LaNi2As2 (space group I4/mmm) was studied in SCAN, where its electronic density of states near the Fermi level (within about 0.2 eV) equals 0.465 states/eV per atom.
Cu3Au-type MnNi$_{3}$ (-2.25% biaxial strain in the (001) plane, other dimensions held) was studied in DFT-PBE, where its electronic density of states near the Fermi level (within about 0.2 eV) equals 1.018 states/eV per atom, its average Fermi velocity equals 2.607 10⁵ m/s, its spin polarisation in the vicinity of the Fermi level equals 7.13 %, its highest spin moment of any atom equals 3.058 Bohr magnetons, its energy relative to the unstrained structure equals 15.91 meV atom⁻¹ and its mean in-plane stress σ$_{∥}$ (positive = tensile) equals -9.933 GPa. In experiments on unstrained MnNi3 (Pm-3m), the ordered moment is 3.5 μB (for Mn, neutron diffraction).
Within DFT-PBE, Ti$_{3}$W$_{3}$Sb$_{2}$ (space group R32, No. 155) is found to have an electronic density of states near the Fermi level (within about 0.2 eV) of 0.474 states/eV per atom.
Within revPBE, LiSi2 (space group P-3m1) is found to have an electronic density of states near the Fermi level (within about 0.2 eV) of 0.392 states/eV per atom and an average Fermi velocity of 5.524 10⁵ m/s.